Computed values

When unstrained RuSn2 (I4/mcm) is measured, the volume is 19.37 Å³/atom (diffraction). Within GGA-PBEsol, RuSn2 (I4/mcm) ((110) plane strained biaxially by -1%) is found to have a cell volume per atom of 19 A^3/atom.
TiNbMoCu (F-43m) was studied in AM05, where its near-Fermi-level density of states (DOS, window half-width ≈ 0.2 eV) equals 0.996 states/eV per atom and its average electron speed at the Fermi level equals 3.410 10⁵ m/s.
Within HISS+SOC, KNaCd2BiAs (Imm2) is found to have a mixing enthalpy with respect to P4mm KNaCd2Bi2 and P4mm KNaCd2As2 of 17.97 meV atom⁻¹.
Within PET-OMAD-S+D3(BJ) (machine-learned potential), MgHg2Zn3Te6 (P3m1) (uniaxially strained by -3.6% along [0001], zero transverse strain) is found to have a strain energy Es of 10.99 meV atom⁻¹ and an axial stress under uniaxial loading (tensile positive) of -3.343 GPa.
Within EAM (force field), Fe2Pt3Ni (C2/m) is found to have a cell volume per atom of 13 A^3/atom.
La2RhSe (R-3m) was studied in MACE-MPA-0 (machine-learned potential), where its incompressibility equals 58 GPa.
AgAuZnCl4 (I-4) was studied in PET-OMAD-S (machine-learned potential), where its cell volume per atom equals 25 A^3/atom.
Within SevenNet-l3i5 (machine-learned potential), LuAuF6 (R-3) (remark: doubtful: it relaxed to a cell whose proportions differ from the given one's by over 8%) is found to have a cell volume per atom of 16 A^3/atom.
Cs3Bi3Te2SSe3 (Cm) was studied in GGA-PBEsol, where its heat of formation equals -0.7 eV per atom.
In5P3As2 (Imm2) was studied in r²SCAN (remark: without LO-TO splitting), where its top zone-centre optical mode equals 327 1/cm.
Al5N3As2 (R3m) was studied in GGA-PBEsol, where its calculated E_gap equals 0.0 eV.
Ba3La4O9 (R3) was studied in MACE-MPA-0 (machine-learned potential), where its incompressibility equals 85 GPa.